Ta4C2Se2TeS in Cm was studied in r2SCAN+rVV10, where its formation energy from the elements equals -0.9 eV/atom.
CuAu-I-type MnPt was studied in r2SCAN+rVV10, where its V/N equals 15 Å³ per atom. As measured, MnPt (P4/mmm) has a volume of 14.66 Å³/atom (diffraction).
Within DFT-r2SCAN, magnesium orthostannate in Pbam (on the lattice of Cd2SnO4) is found to have a nearest-neighbor distance averaged over all atoms of 2.123 Å and an avg. NN distance at the Mg site (6 neighbors) of 2.250 Å.
AlB2-type titanium diboride in P6/mmm (-1.5% uniaxial strain along [11-20]) was studied in DFT-r2SCAN, where its V/N equals 8 Å³ per atom. In experiments on unstrained TiB2 (P6/mmm), the volume is 8.55 Å³/atom (diffraction).
Within PBEsol+DMFT, MoSbBi in I4/mmm (+0.5% biaxial strain in the (001) plane) is found to have a max. long-lived d moment (PM state) of 0.129 μ_B, a largest unscreened (instantaneous) d-shell local moment of 1.762 μ_B and a m*/m_band of 1.077.
ZnAl4P4S in R3m (on the lattice of ZnGa4P4S) was studied in r2SCAN+SOC, where its calculated direct band gap equals 2.731 eV.
Within PBEsol+DMFT, TaNb2 in Fd-3m is found to have a max. long-lived d moment (PM state) of 0.107 μ_B, a largest unscreened (instantaneous) d-shell local moment of 1.727 μ_B and a m*/m_band of 1.051.
In4AgNi in P4/mmm was studied in DFT-PBEsol, where its frequency of the lowest Γ-point optical mode (negative values denote imaginary frequencies) equals 73.83 cm⁻¹, its 300 K lattice-scattering resistivity in the basal plane equals 6.468 μΩ cm, its c-axis electron-phonon resistivity at 300 K equals 8.760 μΩ cm, its electron-phonon coupling constant λ equals 0.299 and its electron mean free path at 300 K equals 15.75 nm.